PBE gives β-HGaO2 a volume of 8.2 Å³ per atom. In experiments on HGaO2 (Pnma), the volume is 8.22 Å³/atom (293 K, diffraction).
SevenNet-l3i5 (machine-learned potential) predicts that HgZn2MgTe4 (space group I-42m, no. 121) has a volume of 32.5 Å³ per atom.
SevenNet-l3i5 (machine-learned potential) gives pseudobrookite Ti2MgO5 a volume of 11.7 Å³ per atom. Measurements on it find a volume of 11.37 Å³/atom (diffraction).
PBEsol predicts that α-quartz GeO2 (space group P3121) has a volume of 13.6 Å³ per atom. When GeO2 (P3121) is measured, the volume is 13.54 Å³/atom (298 K, diffraction).
PBE gives SnGeSb2Te5 (space group Cm, no. 8) a volume of 33.3 Å³ per atom.
PBEsol predicts that ZrHfCo4Si2Ge2 (space group Amm2, no. 38) has a volume of 13.7 Å³ per atom.
PET-OMAD-S (machine-learned potential) gives TiSiO4 (space group Cmmm, no. 65) a volume of 9.1 Å³ per atom.
PBE+D3(BJ) gives TaMoSe4 (space group Pmmn) a volume of 20.5 Å³ per atom.
SevenNet-0 (machine-learned potential) predicts that GaNi2CeAs (space group Fmm2, no. 42) has a volume of 16.8 Å³ per atom.
PET-OMAD-S (machine-learned potential) gives CdGeN2 (space group P3m1, no. 156) a volume of 13.4 Å³ per atom.
PBE gives Ca2ZrTiO6 (space group I4/m) a volume of 12.4 Å³ per atom.
rigid-ion Morse (force field) gives MgGeO3 (space group Cm, no. 8) a volume of 10.9 Å³ per atom. In the lab, MgGeO3 (C2/c) shows a volume of 10.88 Å³/atom (293 K, diffraction).
SevenNet-l3i5 (machine-learned potential) gives TaMoC2 (space group P-6m2) a volume of 11.0 Å³ per atom.
EAM (force field) predicts that Pd3Pt2 (space group C2/m, no. 12) has a volume of 14.7 Å³ per atom.
PET-OMat-S (machine-learned potential) gives CuNi (space group P-6m2, no. 187) a volume of 11.2 Å³ per atom.
PBE predicts that rock-salt PbTe (space group Fm-3m, no. 225) has a volume of 35.7 Å³ per atom. When it is measured, the volume is 33.73 Å³/atom (diffraction).